Simulation summary

Sr2ZnN2O8 in C2/m / DFT-PBEsol / volume: 12.9 Å³/atom
Ti2Si2WC5 in P3m1 / vdW-DF3-opt1 / volume: 11.9 Å³/atom
BaCo2Si in P6_3/mmc / hybrid DFT (HSE06) (remark: doubtful) / volume: 21.9 Å³/atom
C2H8ClN5O in P-1, -3% uniaxial strain along [001] / HSE06+D3(BJ) / volume: 9.6 Å³/atom [experiment: unstrained C2H8ClN5O (P-1): volume = 9.67 Å³/atom (120 K, diffraction)]
Ca2CdAsSb in Cmc21 / DFT-PBEsol / volume: 27.0 Å³/atom
ZrTiAs2Se2 in Imm2 / PET-OMAD-S (machine-learned potential) / volume: 18.8 Å³/atom
Ta2Co in I4/mcm, under biaxial strain of +1% in the (110) plane / DFT (r2SCAN) / volume: 15.5 Å³/atom [experiment: unstrained Ta2Co (I4/mcm): volume = 15.49 Å³/atom (diffraction)]
C4H5F2NO2 in P2_1/c / rVV10 / volume: 8.9 Å³/atom [experiment: volume = 9.49 Å³/atom (293 K, diffraction)]